Computed values

r2SCANh run on LiIO3 [P63] finished: ΔE_f = -1.0 eV atom⁻¹; vs measured: formation enthalpy -120.31 kcal/mol (298 K)
HSE06 run on vanadium(III) oxychloride [No. 59] finished: cell length a = 3.303 Å, unit cell dimension b = 3.758 Å, c = 8.960 Å; vs measured: a = 3.295 Å (powder X-ray Rietveld refinement, on the paper's own axes)